{"formula": "CaTiBr5", "sg": "C2/c", "xc": "HSE06", "average volume per atom [Å³/atom]": 32.2}
{"formula": "CrPt3", "sg": "Pmmn", "xc": "PET-OMat-S (machine-learned potential)", "remark": "not the ground state", "average volume per atom [Å³/atom]": 14.9, "experiment": "CrPt3 (Pm-3m): volume = 14.52 Å³/atom (diffraction)"}
{"formula": "SmOH", "sg": "R-3m", "xc": "PBEsol", "average volume per atom [Å³/atom]": 13.2}
{"formula": "V3WCN2", "sg": "Imm2", "xc": "PBEsol", "average volume per atom [Å³/atom]": 9.8}
{"formula": "MgMnCoPt", "sg": "P-42m", "xc": "MACE-MPA-0 (machine-learned potential)", "average volume per atom [Å³/atom]": 14.0}
{"formula": "yttrium hexaboride (YB6)", "sg": "Pm-3m", "xc": "mBEEF", "average volume per atom [Å³/atom]": 9.8}
{"formula": "Sr4PBiS", "sg": "I4mm", "xc": "r2SCAN", "average volume per atom [Å³/atom]": 35.4}
{"formula": "Nb5Sn", "sg": "Cmmm", "xc": "r2SCAN", "average volume per atom [Å³/atom]": 18.5}
{"formula": "PuSb", "sg": "Fm-3m", "xc": "PBEsol", "average volume per atom [Å³/atom]": 29.2, "experiment": "volume = 30.39 Å³/atom (diffraction)"}
{"formula": "ordered Hf0.25Zr0.75O2", "sg": "I-42m", "case": "ε_biax = -0.75% in the (100) plane", "xc": "PBEsol", "average volume per atom [Å³/atom]": 10.9}
{"formula": "ScLu5N6", "sg": "C2/m", "xc": "PBEsol", "average volume per atom [Å³/atom]": 12.7}
{"formula": "ordered AgSn0.5Ge0.5SiP3", "sg": "P1", "case": "P1 site ordering, fraction of unlike pairs = 57%", "xc": "PET-MAD-S 1.6 (machine-learned potential)", "average volume per atom [Å³/atom]": 21.0}